Calculated properties

MACE-MPA-0 (machine-learned potential) predicts that Ca8Sb4OH2 [I4/mmm, #139] (remark: without LO-TO splitting) has a highest-frequency Γ mode without LO–TO splitting of 1042 cm-1. PBE gives AlInCu2O4 [C2/m, #12] (remark: without LO-TO splitting) a highest-frequency Γ mode without LO–TO splitting of 680 cm-1. SevenNet-l3i5 (machine-learned potential) gives NbTaNa2O6 [R3, #146] (remark: without LO-TO splitting) a highest-frequency Γ mode without LO–TO splitting of 892 cm-1. PBE gives InAlSb2 [R3m] (-3% uniaxial strain along [0001], other dimensions held) (remark: without LO-TO splitting) a highest-frequency Γ mode without LO–TO splitting of 312 cm-1. PBEsol predicts that HfZnO3 [R3c, #161] (remark: without LO-TO splitting) has a highest-frequency Γ mode without LO–TO splitting of 757 cm-1. GFN1-xTB (tight binding) predicts that Ni3CoGeSi3 [Pm, #6] (remark: doubtful: it relaxed to a cell whose proportions differ from the given one's by over 8%; without LO-TO splitting) has a highest-frequency Γ mode without LO–TO splitting of 341 cm-1. PBE predicts that Ru2CrLi [Fm-3m, #225] ((001) biaxial strain, ε = -1%) (remark: without LO-TO splitting) has a highest-frequency Γ mode without LO–TO splitting of 507 cm-1. PBEsol predicts that SiO2 [P6222] (remark: without LO-TO splitting) has a highest-frequency Γ mode without LO–TO splitting of 1180 cm-1. When SiO2 (rutile (stishovite), P42/mnm) is measured, the highest zone-centre phonon is 967 cm⁻¹ (Raman scattering). PET-MAD-S 1.6+D3(BJ) (machine-learned potential) gives zinc blende aluminum monophosphide [F-43m, #216] (remark: without LO-TO splitting) a highest-frequency Γ mode without LO–TO splitting of 441 cm-1. Experiment gives it a zone-centre TO phonon of 54.5 meV (zincblende). PET-OMat-S (machine-learned potential) gives B20 CoSi [P213] (+1% biaxial strain in the (001) plane, other dimensions held) (remark: without LO-TO splitting) a highest-frequency Γ mode without LO–TO splitting of 414 cm-1. Experimentally, unstrained CoSi (P213) has a highest zone-centre phonon of 420 cm⁻¹ (single crystal, infrared reflectivity). PET-MAD-S 1.6 (machine-learned potential) gives ThO2 [Fm-3m] (+3.6% shear strain between [001] and [110]) (remark: without LO-TO splitting) a highest-frequency Γ mode without LO–TO splitting of 443 cm-1. As measured, unstrained ThO2 (Fm-3m) has a highest zone-centre phonon of 465.7 cm⁻¹ (Raman). PET-OMat-S (machine-learned potential) predicts that NbTaP2 [Imm2, #44] (remark: without LO-TO splitting) has a highest-frequency Γ mode without LO–TO splitting of 382 cm-1. PBE predicts that wurtzite zinc monoxide [P6_3mc, #186] (remark: without LO-TO splitting) has a highest-frequency Γ mode without LO–TO splitting of 511 cm-1. As measured, ZnO (P63mc) has a highest zone-centre phonon of 552 cm⁻¹ (the silent B1 mode, at 10 K, by inelastic neutron scattering, on a single crystal). PBE+D3(BJ) predicts that hafnium fluoride [P2/c, #13] (remark: without LO-TO splitting) has a highest-frequency Γ mode without LO–TO splitting of 557 cm-1. PBEsol gives iron palladium [Pm-3m, #221] (remark: not the ground state; without LO-TO splitting) a highest-frequency Γ mode without LO–TO splitting of 180 cm-1. r2SCAN gives TiSiC2 [R3m, #160] ((0001) biaxial strain, ε = +2%) (remark: without LO-TO splitting) a highest-frequency Γ mode without LO–TO splitting of 755 cm-1.